DFT results

* BaHgS2 (Pmc21): HSE calculated VBM–CBM gap 2.01 eV
* barite (barium sulfate): r²SCAN volume per atom 14.7 Å^3/atom [observed: volume = 14.44 Å³/atom (diffraction)]